In experiments on Au5Sn (R32), the volume is 17.88 Å³/atom (diffraction). At the MACE-MPA-0 (machine-learned potential) level, zeta′-Au$_{5}$Sn shows a volume of 19.0 Å³ per atom.

According to PET-OMAD-S (machine-learned potential), MgZnTe2 (space group P3m1) has a volume of 30.6 Å³ per atom.

As measured, BaS (Fm-3m) has a volume of 32.58 Å³/atom (diffraction). According to MACE-MPA-0+D3(BJ) (machine-learned potential), rock-salt barium sulphide has a volume of 32.8 Å³ per atom.

In the lab, LiZnPS4 (I-4) at ambient pressure shows a volume of 20.96 Å³/atom (diffraction). At the PET-MAD-S 1.6+D3(BJ) (machine-learned potential) level, lithium zinc thiophosphate (LiZnPS$_{4}$) (space group I$\bar{4}$) (under 4.5 GPa) shows a volume of 18.7 Å³ per atom.